Simulation summary

B2 ErAu by r2SCAN meta-GGA (remark: metallic, and in good metals electrons carry most of the heat) → bulk modulus divided by modulus of rigidity 2.76, longitudinal sound velocity 3.34 km/s, shear sound velocity 1.65 km/s, mean sound velocity v_m 1.85 km/s, Debye temperature (Θ_D) 196 K, lower limit of lattice thermal conductivity 0.47 W/m-K
ordered Zr0.5Ti0.5Rh3 in #194 by r2SCAN meta-GGA → real part ε_1 of the complex permittivity for 633 nm light 5.3, absorptive part ε_2 of the complex permittivity for 633 nm light 32
BaCu2MnCl8 in #12 by r2SCAN+U+rVV10 → number of 5p electrons per barium atom in filled states 6.0, occupied Ba 5p band centre relative to the VBM -11.59 eV, number of 3d electrons per copper atom in filled states 9.3, occupied Cu 3d band centre relative to the VBM -3.68 eV, number of 3d electrons per manganese atom in filled states 5.2, occupied Mn 3d band centre relative to the VBM -2.98 eV
PbGe2Br6 in #12 by r2SCAN+rVV10 → V/N 31.4 A^3/atom
Ti4ON in #109 by r2SCAN meta-GGA → heat of formation -1.70 eV/atom
LiMnGaF6 in #163 by r2SCAN+U shifted to the HSE06 gap → refractive index perpendicular to the c axis at 589 nm 1.48, n (E ∥ c, λ = 589 nm) 1.47
Ca3Ir2C in #15 by r2SCAN meta-GGA → ρλ along the worst axis 60.1 ×10⁻¹⁶ Ω m²
TlMg4Mn6O15 in #155 by r2SCAN+U → energy above the ground-state hull 0.0 meV per atom, ρ_calc 5.06 g cm⁻³, ΔE_f with SOC -2.261 eV/atom
TaMoRhPt in #47 by r2SCAN meta-GGA → dip position in the reflection spectrum 660 nm, dip reflectance 57 %
CuMg7O8 in #123 by HSE06 hybrid DFT → electron effective mass m* 1.10 mₑ
InTe in #194 by r2SCAN+rVV10 → bulk modulus 23 GPa; vs experimental value: InTe (I4/mcm): bulk modulus = 28.7 GPa (high-pressure diffraction)
Ti4NbFe5 in P4/mmm by r2SCAN meta-GGA → modulus of rigidity (G) 92.8 GPa, modulus of elasticity 239 GPa, Poisson ratio 0.29, ρ_calc 7.14 g cm⁻³, incompressibility K 186 GPa, universal anisotropy index A^U 0.31